DFT results

r²SCAN+rVV10 predicts that Sn4SbTe3 (R-3m) has a calculated band gap of 0.00 eV.
HSE06 gives HfSnO4 (Pmma) a calculated band gap of 3.63 eV.
QSGW predicts that BaCa2(AsO4)2 (R-3) has a calculated band gap of 8.48 eV.
Experimentally, Zn2TaN3 (alloy, P63mc) has a band gap of 2.4 eV (film, UV-Vis absorption). HSE06 gives Zn2TaN3 (Cmc2_1) a calculated band gap of 0.09 eV.
HSE06 gives CaLaAlO4 (I4mm) a calculated band gap of 4.48 eV.
HSE06 predicts that SrAlSiN3 (Cc) has a calculated band gap of 4.60 eV.
HSE06 gives KNO2 (Cm) a calculated band gap of 4.43 eV.
HSE06 gives AgCuCdSiTe4 (I-4) a calculated band gap of 1.12 eV.
HSE06+D3 gives Cd2TeS (P3m1) a calculated band gap of 0.93 eV.
r2SCAN predicts that Ni3RhSi4 (P2_1/m) has a calculated band gap of 0.00 eV.
DD-r²SCANH with spin-orbit coupling gives Mg4CdSe5 (R3m) a calculated band gap of 3.35 eV.
HSE06 predicts that weberite-type Y3TaO7 (C222_1) has a calculated band gap of 5.22 eV.
HSE06 predicts that BaAl2Se2S2 (Cccm) has a calculated band gap of 4.33 eV.
TASK gives Sr6SnO8 (Fm-3m) a calculated band gap of 4.48 eV.
DD-RSH-CAM gives Ca3Tm2Ge3O12 (Ia-3d) (remark: 4f levels left out) a calculated band gap of 7.15 eV.
r²SCANh predicts that BaMg2Al2N4 (Cm) has a calculated band gap of 3.33 eV.